Calculated properties

## PbMgAsO4F (C2/c, #15)
r2SCAN results
mean atomic volume: 13.3 A^3/atom

## ordered PbS0.2Te0.8 (R-3m, #166)
PET-OMat-S (machine-learned potential) results
mean atomic volume: 33.6 A^3/atom

## Ni3CuAl2 (Cmmm)
MACE-MPA-0 (machine-learned potential) results
mean atomic volume: 11.8 A^3/atom

## Cs3Rb2CuBiSb (R3m, #160)
HSE06 results
mean atomic volume: 43.8 A^3/atom

## LiBaGaP2 (C2/m, #12)
PBEsol results
mean atomic volume: 21.4 A^3/atom

## LuPb2 (I4/mmm, #139)
SevenNet-0 (machine-learned potential) results
remark: doubtful: it relaxed to a cell whose proportions differ from the given one's by over 8%
mean atomic volume: 28.7 A^3/atom
expt.: volume 30.03 Å³/atom (diffraction)

## TiPdZn2 (F-43m, #216)
PET-MAD-S 1.6 (machine-learned potential) results
mean atomic volume: 14.5 A^3/atom

## Fe2MnGeN (I4/mcm)
SevenNet-0 (machine-learned potential) results
mean atomic volume: 10.9 A^3/atom